Be1 Cd1 Mg1 S4 Zn1 in I-4
functional: HSE06
computed band gap: 3.64 eV

C3Cl3N3 in C2/c
functional: r2SCAN+D3(BJ)
computed band gap: 4.08 eV

Bi1 Ir1 Ti6 in Pm-3
functional: PBEsol
computed band gap: 0.00 eV

HfAl3C2N2 in C2/m
functional: LDA
computed band gap: 0.00 eV

Mo2 Nb1 O6 Ti1 in R3
functional: r²SCAN
computed band gap: 0.00 eV

Ga2 La1 Mg5 in Immm
functional: WC
computed band gap: 0.00 eV

Al2 C2 Cr1 Nb3 in P3m1
functional: PBEsol+DMFT
computed band gap: 0.00 eV

C6H10Cl4N4Ni in P-1
functional: rVV10
computed band gap: 0.82 eV

Ni1 O4 V1 in C2/m
functional: HSE06
remark: doubtful
computed band gap: 0.99 eV

CaCu3PdZn2 in Fmm2, +1.6% biaxial strain in the (001) plane
functional: SCAN+rVV10
computed band gap: 0.00 eV

scheelite-type RbReO4, (100)-plane biaxial strain: +1%
functional: HSE06
computed band gap: 5.82 eV

AlGa3O6 in R3, +1% biaxial strain in the (0001) plane
functional: GLLB-SC
computed band gap: 5.55 eV
experiment: Al0.5Ga1.5O3 (alloy, monoclinic beta, C2/m): band gap 5.15 eV (film, XPS energy loss onset)